compound	symmetry	theory	remark	bulk modulus divided by modulus of rigidity	longitudinal speed of sound [km/s]	S-wave velocity VS [km/s]	mean sound velocity vm [km/s]	Debye characteristic temperature [K]	amorphous limit of the lattice thermal conductivity [W/mK]	experiment
Ca3Ga2Si4	C2/m, no. 12	DFT (r2SCAN)	metallic, and in good metals electrons carry most of the heat	1.57	5.89	3.46	3.83	414	0.94	-
BiZnVO5	P21/c, no. 14	DFT (r2SCAN)	-	2.15	4.43	2.37	2.65	328	0.88	-
LuTi2Ga4	I4/mmm, no. 139	DFT (r2SCAN)	metallic, and in good metals electrons carry most of the heat	1.62	5.05	2.94	3.26	376	0.91	-
Ti3Co2Cu	P4/mmm, no. 123	DFT (r2SCAN)	metallic, and in good metals electrons carry most of the heat	2.03	6.16	3.36	3.74	466	1.3	-
W3Ni3C	Fd-3m, no. 227	DFT (r2SCAN)	metallic, and in good metals electrons carry most of the heat	2.13	5.83	3.13	3.50	456	1.3	-
ZrPd3	P63/mmc, no. 194	DFT (r2SCAN)	metallic, and in good metals electrons carry most of the heat	2.65	5.12	2.56	2.87	340	0.90	-
RuTeSe	P213, no. 198	DFT (r2SCAN)	-	1.45	5.43	3.26	3.61	396	0.90	-
ZrPtZn	P-62m, no. 189	DFT (r2SCAN)	metallic, and in good metals electrons carry most of the heat	3.25	4.48	2.09	2.36	271	0.72	-
ReGe2	C2/m, no. 12	DFT (r2SCAN)	metallic, and in good metals electrons carry most of the heat	1.64	5.22	3.03	3.36	396	0.98	-
Ti2Pd3Sn	P-3m1, no. 164	DFT (r2SCAN)	metallic, and in good metals electrons carry most of the heat	6.48	4.51	1.61	1.83	215	0.67	-
ScCu4ZnAl2	P4/mmm, no. 123	DFT (r2SCAN)	metallic, and in good metals electrons carry most of the heat	2.76	5.33	2.64	2.96	367	1.0	-
YMg3Cu	Cmmm	DFT (r2SCAN)	metallic, and in good metals electrons carry most of the heat	1.98	5.05	2.78	3.10	330	0.76	-
SrYNi2Ge4	Amm2	DFT (r2SCAN)	metallic, and in good metals electrons carry most of the heat	1.89	4.91	2.74	3.05	342	0.82	-
HgTe (mercury telluride)	F-43m, no. 216	r2SCAN+rVV10	-	3.26	2.79	1.30	1.46	134	0.28	longitudinal speed of sound = 2.76 km/s (298 K), Debye temperature = 138 K
Ba2YScS5	Cmc21, no. 36	r2SCAN+rVV10	-	1.85	4.77	2.67	2.98	299	0.64	-
BaGe4O9 (barium tetragermanate)	P321, no. 150	DFT (r2SCAN)	-	2.01	5.68	3.10	3.46	435	1.2	-
Ca2RuIr3Ge4	P-4m2	DFT (r2SCAN)	metallic, and in good metals electrons carry most of the heat	3.49	4.54	2.07	2.33	265	0.70	-
Ca3Co2O6	C2/c, no. 15	r2SCAN+U	-	2.10	7.20	3.89	4.34	578	1.7	Ca3Co2O6 (R-3c): Debye temperature = 415 K (single crystal, calorimetric, relaxation calorimetry)
Nb5Ru	Cmmm, no. 65	DFT (r2SCAN)	metallic, and in good metals electrons carry most of the heat	3.24	5.57	2.60	2.93	338	0.90	-
Hf3GeO8	P-43m, no. 215	DFT (r2SCAN)	-	2.50	6.30	3.22	3.61	488	1.5	-
Sc4Mg3Pt	P4/mmm, no. 123	DFT (r2SCAN)	metallic, and in good metals electrons carry most of the heat	2.00	4.93	2.70	3.01	321	0.74	-
SrCu3Sn4O12	Im-3	DFT (r2SCAN)	-	2.03	6.92	3.77	4.21	557	1.6	-
Cu2BeSnTe4	I-4, no. 82	r2SCAN+rVV10	-	2.06	3.96	2.15	2.40	239	0.51	-
Sc2Rh5BeB2	P4/mbm, no. 127	DFT (r2SCAN)	metallic, and in good metals electrons carry most of the heat	2.13	6.34	3.41	3.81	488	1.4	-